{"formula": "K₂NaZnF₆", "sg": "Fm3̄m", "xc": "r²SCAN", "remark": "doubtful: two programs disagree under PBEsol", "lowest optical phonon at the zone centre (negative if imaginary) [cm⁻¹]": 21.73}
{"formula": "cinnabar-type HgSe", "sg": "P3221", "case": "-1.5% biaxial strain in the (11-20) plane", "observed": "unstrained HgSe (F-43m): band gap = 0.0 eV (zero-gap material)", "xc": "PBEsol+D3(BJ)", "theoretical smallest direct gap [eV]": 0.554}
{"formula": "Ni₂AgGa", "sg": "I4/mmm", "xc": "HSE03+SOC", "theoretical band gap [eV]": 0.00}
{"formula": "ilmenite-type NaNbO₃", "sg": "R3̄", "case": "+2% biaxial strain parallel to (0001)", "observed": "unstrained NaNbO3 (Pbcm): smallest direct gap = 4.45 eV (295 K, spectroscopic ellipsometry)", "xc": "BLYP", "theoretical smallest direct gap [eV]": 4.013}
{"formula": "SrCu3O4", "sg": "Cmmm", "case": "-1.5% uniaxial strain along [010], other dimensions held", "xc": "r²SCAN", "lowest optical phonon at the zone centre (negative if imaginary) [cm⁻¹]": 119.6}
{"formula": "Li₄Cl₃Br", "sg": "Pm3̄m", "case": "(001) plane strained biaxially by +2.4%, remaining dimensions unchanged", "xc": "HSE06", "mean distance to the nearest neighbour [Å]": 2.608, "shortest distance from Li to its first shell of neighbours [Å]": 2.608, "longest distance from Li to its first shell of neighbours [Å]": 2.670}
{"formula": "Hg4Si3GeTe4", "sg": "P3m1", "xc": "r2SCAN+rVV10", "formation energy [eV/atom]": 0.14}
{"formula": "IrCuAl₂", "sg": "Cmme", "xc": "PBEsol", "remark": "doubtful", "phonon-limited resistivity at 300 K [μΩ cm]": 26.3}
{"formula": "CdLuNO", "sg": "Pmma", "xc": "r²SCAN", "remark": "doubtful: two programs disagree under PBEsol", "static dielectric constant": 19.0}
{"formula": "BiPO₄", "sg": "Cmcm", "observed": "BiPO4 (P21/c): highest zone-centre phonon = 1076 cm⁻¹ (FTIR of powder)", "xc": "PBEsol", "remark": "without LO-TO splitting", "highest zone-center phonon frequency [cm-1]": 1021}
{"formula": "VAg₂", "sg": "Cmcm", "xc": "v2-sregTM", "remark": "not the ground state", "net magnetic moment [μB/atom]": 0.60}
{"formula": "YZr₂N₃", "sg": "I4/mmm", "xc": "PBEsol", "resistivity times mean free path, ρλ (along c) [10⁻¹⁶ Ω m²]": 12.78}
{"formula": "Ca₄Bi₆O₁₃", "sg": "Amm2", "case": "at 20 GPa", "xc": "r²SCAN", "remark": "without LO-TO splitting", "highest zone-center phonon frequency [cm-1]": 776}
{"formula": "MgLaZnIn2", "sg": "I4mm", "xc": "HSE06", "formation energy [eV/atom]": -0.41}
{"formula": "wurtzite CdTe", "sg": "P63mc", "case": "-1% uniaxial strain along [0001]", "observed": "unstrained CdTe (F-43m): volume = 34.01 Å³/atom (diffraction)", "xc": "bond-order (force field)", "volume [Å³/atom]": 33.9}
{"formula": "hexagonal ZnTe", "sg": "P6₃mc", "observed": "ZnTe (P63mc): band gap = 2.3 eV (nanostructure, micro-photoluminescence of single nanowires at room temperature)", "xc": "evGW0@PBEsol", "theoretical band gap [eV]": 2.34}
{"formula": "double perovskite Ba₂ZnWO₆", "xc": "PET-OMAD-S (machine-learned potential)", "lowest optical phonon at the zone centre (negative if imaginary) [cm⁻¹]": 103.9}
{"formula": "Li₂AcInSe₃S", "sg": "Cm", "xc": "r²SCAN", "remark": "without LO-TO splitting", "highest zone-center phonon frequency [cm-1]": 358}
{"formula": "BaHOCl", "sg": "P6₃mc", "xc": "HSE06+BSE", "binding energy of the lowest direct exciton [eV]": 0.962, "energy of the lowest bright exciton [eV]": 5.546, "refractive index at 589 nm with excitons": 1.796}
{"formula": "GaAl₂As₂Bi", "sg": "I4̄m2", "xc": "PBEsol", "remark": "doubtful: the gap is so narrow that the bands may be inverted", "hole mass (harmonic mean over directions) [m_e]": 0.048}
{"formula": "2H-WSe₂", "sg": "P6₃/mmc", "case": "[11̄00]–[112̄0] shear strain: +4.5%", "observed": "WSe2 (P63/mmc): smallest direct gap = 1.69 eV (as the energy of the A exciton, extrapolated to 0 K, by reflectance contrast spectroscopy, on a flake 20 nm thick)", "xc": "rVV10", "theoretical smallest direct gap [eV]": 1.405}
{"formula": "Mg₂CdZn₂S₅", "sg": "I4̄m2", "case": "-1.5% biaxial strain parallel to (001)", "xc": "r²SCAN", "volume [Å³/atom]": 21.6}
{"formula": "In₃N₂P", "sg": "P3m1", "case": "uniaxial strain ε = +3% along [112̄0]", "xc": "r²SCAN", "lowest optical phonon at the zone centre (negative if imaginary) [cm⁻¹]": 36.51}
{"formula": "SrZnAl₂O₅", "sg": "C2", "xc": "SevenNet-0+D3(BJ) (machine-learned potential)", "volume [Å³/atom]": 12.3}